Simulation summary

* GaAl2N2As(100) in I-4m2, 8.4 Å film: DFT (LDA) surface energy 1.0 J/m²
* WAl5 in P6322: DFT (LDA) volume 15 Å³ per atom
* alpha-As2Te3 in C2/m: SevenNet-l3i5+D3(BJ) (machine-learned potential) volume 27 Å³ per atom [measured: volume = 28.35 Å³/atom (300 K, diffraction)]
* TaGeSi in C2: DFT-PBEsol density of states within about 0.2 eV of the Fermi level 0.391 states/eV per atom
* PtNiGe2 in Pmc2_1: DFT-PBEsol density of states within about 0.2 eV of the Fermi level 0.295 states/eV per atom
* InGa3Al2N6 in Cm, S substituting for N (next to 3 Al and 1 Ga), 1 in 18: DFT-r2SCAN lattice constant a 12.02 Å, lattice constant b 3.251 Å, lattice constant c 7.751 Å, mean distance from the doped site to its 4 nearest neighbours 2.263 Å, change in volume per atom 4.200 %
* SnSi2Ge3(11-20) in P3m1, 8.1 Å film, hydrogen-capped: PET-OMat-S (machine-learned potential) surface energy relative to the bulk and H2 molecules 0.128 J/m²
* In(0001) in P6_3/mmc, 13.6 Å film: rSCAN work function 4.1 eV [measured: In (phase not stated): work function = 4.12 eV (polycrystal or average over low-index faces)]